| Crystal | Symmetry | Method | Result | lab value |
|---|---|---|---|---|
| Ni2Fe3Sn(PO4)6 | R3, no. 146 | r²SCAN+U | per-atom electron population of the occupied Sn(5p) states 0.9; DOS-weighted average of E − E_F over occupied Sn 5p states -6.02 eV; per-atom electron population of the occupied P(3p) states 1.0; DOS-weighted average of E − E_F over occupied P 3p states -5.18 eV; per-atom electron population of the occupied O(2p) states 5.1; DOS-weighted average of E − E_F over occupied O 2p states -2.99 eV | - |
| SrOsCl6 | R-3m, no. 166 | r²SCAN+rVV10 | magnetization M 0.00 Bohr magnetons per atom | - |
| Na5PuO6 | C2/m, no. 12 | r²SCAN | second-order elastic constant C11 114 GPa; second-order elastic constant C12 37.1 GPa; second-order elastic constant C13 29.5 GPa; second-order elastic constant C22 123 GPa; second-order elastic constant C23 26.1 GPa; second-order elastic constant C33 122 GPa | - |
| Ca2MgH6 | P-3m1, no. 164 | HSE06 | computed minimum direct band gap 3.64 eV; computed band-gap energy (incl. SOC) 2.93 eV | - |
| Ti2TaFe3 | P4/mmm, no. 123 | r²SCAN | ΔH_f -0.16 eV/atom | - |
| Ca5AgAl2 | I4/mcm | r²SCAN | imaginary part of the dielectric constant due to interband transitions at 0.5 eV 83; imaginary part of the dielectric constant due to interband transitions at 0.75 eV 40; imaginary part of the dielectric constant due to interband transitions at 1 eV 25; imaginary part of the dielectric constant due to interband transitions at 1.25 eV 34; imaginary part of the dielectric constant due to interband transitions at 1.5 eV 19; imaginary part of the dielectric constant due to interband transitions at 2 eV 11 | - |
| Ta2Pt3S8 | Pbam, no. 55 | r²SCAN | pressure coefficient of the band gap dE_g/dP -86.2 meV/GPa; computed volume deformation potential of the band gap a_V 2.52 eV; computed a_V (lowest direct gap) 1.91 eV; bulk modulus 29.2 GPa | - |
| Sr2Cu5Ga4 | Fmmm, no. 69 | r²SCAN | average Bader volume per Sr atom 19.2 Å^3; average Bader volume per Cu atom 17.6 Å^3; average Bader volume per Ga atom 19.0 Å^3 | - |
| Cs2Li2CaI6 | C2/m, no. 12 | r²SCAN+rVV10 | principal EFG component V_zz at the Cs site -1.28 ×10²¹ V/m²; quadrupole asymmetry parameter for cesium 0.39; size of the Cs NMR quadrupolar coupling C_Q 0.106 MHz; highest Cs NQR frequency 0.022 MHz; principal EFG component V_zz at the Li site 0.21 ×10²¹ V/m²; quadrupole asymmetry parameter for lithium 0.01 | - |
| C3H4N9O3Rb | P-1, no. 2 | r²SCAN+rVV10 | mean atomic volume 11.4 Å3/atom | volume = 12.07 Å³/atom (100 K, diffraction) |
| CaPb2CdTe4 | P2/m | r²SCAN+rVV10 | mean atomic volume 32.1 Å3/atom | - |
| Pd2AuF11 | Ibam, no. 72 | r²SCAN+rVV10 | mean atomic volume 15.5 Å3/atom | - |